Computed values

According to PET-OMAD-S (machine-learned potential), rock-salt silver bromide in Fm-3m (NaCl-type starting structure) has a G_H of 9.37 GPa, a polycrystalline Young's modulus (Hill) of 26.48 GPa, a C11 of 74.33 GPa, a C12 of 38.92 GPa, a C44 of 5.94 GPa and a VRH Poisson's ratio of 0.413. In the lab, it shows a shear modulus of 8.89 GPa (rock salt, 298 K, Hill average of single-crystal constants, ultrasonic pulse), a Young's modulus of 24.7 GPa, a C11 of 56.1 GPa (NaCl type, single crystal, 300 K), a C12 of 34.14 GPa (195 K), a C44 of 7.24 GPa (NaCl type, single crystal, 300 K) and a Poisson's ratio of 0.401 (treated as isotropic solid).
At the GFN1-xTB (tight binding) level, ordered GaP0.2As0.8 in R3m shows a G_H of 31.52 GPa, a polycrystalline Young's modulus (Hill) of 80.26 GPa, a C11 of 106.2 GPa, a C12 of 38.40 GPa, a C13 of 32.26 GPa and a C33 of 112.5 GPa.
According to MACE-MPA-0 (machine-learned potential), Ba3SnNb2O9 in P4/mmm has a G_H of 74.09 GPa, a polycrystalline Young's modulus (Hill) of 186.8 GPa, a C11 of 247.2 GPa, a C12 of 71.97 GPa, a C13 of 72.40 GPa and a C33 of 243.5 GPa.
According to DFT (PBEsol), cubic perovskite cesium manganese fluoride has a G_H of 31.08 GPa, a polycrystalline Young's modulus (Hill) of 81.07 GPa, a max. atomic spin moment m_s of 4.152 μB, a VRH Poisson's ratio of 0.304, a v_L (polycrystal) of 4.623 km/s and a polycrystalline shear wave velocity of 2.452 km/s. Measurements on it find an ordered moment of 4.77 μB (for Mn, 10 K, neutron powder diffraction).
At the PET-OMat-S (machine-learned potential) level, AlWN2 in P-3m1 shows a G_H of 198.4 GPa, a polycrystalline Young's modulus (Hill) of 490.5 GPa, a C11 of 558.8 GPa, a C12 of 178.0 GPa, a C13 of 151.4 GPa and a C33 of 720.8 GPa.
At the MACE-MPA-0 (machine-learned potential) level, ordered Zr0.5Hf0.5N in P4/mmm shows a G_H of 124.4 GPa, a polycrystalline Young's modulus (Hill) of 322.9 GPa, a C11 of 419.0 GPa, a C12 of 224.9 GPa, a C13 of 151.0 GPa and a C33 of 507.7 GPa.
At the PBE+U level, LuNiBi in F-43m (on the lattice of LuNiSb) shows a G_H of 59.65 GPa, a polycrystalline Young's modulus (Hill) of 151.8 GPa, a C11 of 210.6 GPa, a C12 of 61.57 GPa, a C44 of 51.38 GPa and a max. atomic spin moment m_s of 0.000 μB.
At the PET-OMAD-S (machine-learned potential) level, ordered Ta0.2Nb0.8N in R-3m shows a G_H of 153.6 GPa, a polycrystalline Young's modulus (Hill) of 400.1 GPa, a C11 of 530.2 GPa, a C12 of 215.3 GPa, a C13 of 270.6 GPa and a C33 of 459.6 GPa.
At the PET-OMAD-S+D3(BJ) (machine-learned potential) level, YSc5GaN7 in Cm shows a G_H of 138.7 GPa, a polycrystalline Young's modulus (Hill) of 337.1 GPa, a VRH Poisson's ratio of 0.215, a v_L (polycrystal) of 8.624 km/s, a polycrystalline shear wave velocity of 5.197 km/s and an elastic Debye temperature θ_D of 766.6 K.
At the MACE-MPA-0 (machine-learned potential) level, Cd4SSeTe2 in C2/m shows a G_H of 19.16 GPa and a polycrystalline Young's modulus (Hill) of 50.59 GPa.
At the DFT (PBE) level, zinc-blende cadmium sulfide in F-43m shows a G_H of 16.38 GPa, a polycrystalline Young's modulus (Hill) of 44.63 GPa, a C44 of 23.58 GPa, a polycrystalline shear wave velocity of 1.892 km/s and an elastic Debye temperature θ_D of 213.6 K. Measurements on CdS (hexagonal, P63mc) find a shear modulus of 15 GPa (293 K, polycrystal average from single-crystal data) and a Young's modulus of 42 GPa (polycrystal, 293 K). Measurements on CdS (wurtzite, P63mc) find a transverse speed of sound of 1.84 km/s and a Debye temperature of 219 K (0 K).
According to PET-OMat-S (machine-learned potential), YGaSb2 in C2221 has a G_H of 30.83 GPa, a polycrystalline Young's modulus (Hill) of 78.28 GPa, a VRH Poisson's ratio of 0.270, a v_L (polycrystal) of 3.891 km/s, a polycrystalline shear wave velocity of 2.186 km/s and an elastic Debye temperature θ_D of 244.8 K.
According to SevenNet-l3i5 (machine-learned potential), YCu2Er in Fm-3m (on the lattice of YCu2In) has a G_H of 31.45 GPa, a polycrystalline Young's modulus (Hill) of 86.59 GPa, a C11 of 156.7 GPa, a C12 of 97.38 GPa, a C44 of 32.68 GPa and a VRH Poisson's ratio of 0.377.
At the DFT (PBE) level, ZrSiSe in P4/nmm shows a G_H of 56.63 GPa, a polycrystalline Young's modulus (Hill) of 136.7 GPa, a C11 of 223.9 GPa, a C12 of 60.00 GPa, a C13 of 66.08 GPa and a C33 of 57.87 GPa.
At the DFT (PBEsol) level, In2NbSbO8 in Cm shows a G_H of 35.70 GPa, a polycrystalline Young's modulus (Hill) of 99.38 GPa, a VRH Poisson's ratio of 0.392, a v_L (polycrystal) of 6.006 km/s and a polycrystalline shear wave velocity of 2.533 km/s.
At the DFT (PBEsol) level, ordered CdSe0.5Te0.5 in R3m shows a G_H of 14.75 GPa, a polycrystalline Young's modulus (Hill) of 39.98 GPa and a ΔE relative to P3m1 of -2.88 meV atom⁻¹.
At the EAM (force field) level, Fe2Pt3Pd3 in P4mm shows a G_H of 70.41 GPa, a polycrystalline Young's modulus (Hill) of 191.7 GPa, a C11 of 291.0 GPa, a C12 of 202.6 GPa, a C13 of 200.2 GPa and a C33 of 287.3 GPa.
At the MACE-MPA-0 (machine-learned potential) level, Mn5Pd in P-3m1 shows a G_H of 40.92 GPa, a polycrystalline Young's modulus (Hill) of 109.1 GPa, a C11 of 203.1 GPa, a C12 of 69.28 GPa, a C13 of 49.66 GPa and a C33 of 239.3 GPa.
At the r2SCAN meta-GGA level, HgTe in F-43m shows a G_H of 13.82 GPa, a polycrystalline Young's modulus (Hill) of 37.18 GPa, a C11 of 50.31 GPa, a C12 of 34.76 GPa, a C44 of 20.31 GPa and a VRH Poisson's ratio of 0.345. When HgTe (F-43m) is measured, the shear modulus is 14.7 GPa, the Young's modulus is 39.4 GPa (290 K, Hill average from single-crystal stiffnesses), the C11 is 54.8 GPa (zincblende, 290 K), the C12 is 36.76 GPa (single crystal, 290 K, ultrasonic), the C44 is 20.4 GPa (single crystal, 290 K) and the Poisson's ratio is 0.35 (290 K, Hill average from single-crystal stiffnesses).
At the CHGNet 0.3.0 (machine-learned potential) level, Ba2BiNbO6 in P4/mmm shows a G_H of 36.20 GPa, a polycrystalline Young's modulus (Hill) of 98.33 GPa, a C11 of 227.9 GPa, a C12 of 83.64 GPa, a C13 of 61.99 GPa and a C33 of 180.7 GPa.
At the EAM (force field) level, Co3Cu in Pmmm shows a G_H of 62.02 GPa, a polycrystalline Young's modulus (Hill) of 165.3 GPa, a VRH Poisson's ratio of 0.333, a v_L (polycrystal) of 5.296 km/s, a polycrystalline shear wave velocity of 2.651 km/s and an elastic Debye temperature θ_D of 394.4 K.
At the SevenNet-l3i5 (machine-learned potential) level, CoPt3Ge4 in Pm shows a G_H of 29.17 GPa, a polycrystalline Young's modulus (Hill) of 81.86 GPa, a VRH Poisson's ratio of 0.403, a v_L (polycrystal) of 3.839 km/s, a polycrystalline shear wave velocity of 1.547 km/s and an elastic Debye temperature θ_D of 207.4 K.
According to optB88-vdW, Cd2AsI in R3m (keeping the Cd2AsBr lattice) has a G_H of 11.21 GPa, a polycrystalline Young's modulus (Hill) of 30.34 GPa, a C11 of 65.01 GPa, a C12 of 36.80 GPa, a C13 of 15.30 GPa and a C33 of 52.61 GPa.
At the MACE-MPA-0 (machine-learned potential) level, Re2MoO9 in Cmmm shows a G_H of 94.05 GPa, a polycrystalline Young's modulus (Hill) of 236.4 GPa, a VRH Poisson's ratio of 0.257, a v_L (polycrystal) of 7.196 km/s, a polycrystalline shear wave velocity of 4.115 km/s and an elastic Debye temperature θ_D of 548.9 K.